We ran r²SCAN on 1T-RhTe2 in P-3m1 and found that its cell volume per atom is 24.7 A^3/atom. Experiment gives RhTe2 (Pa-3) a volume of 22.27 Å³/atom (diffraction).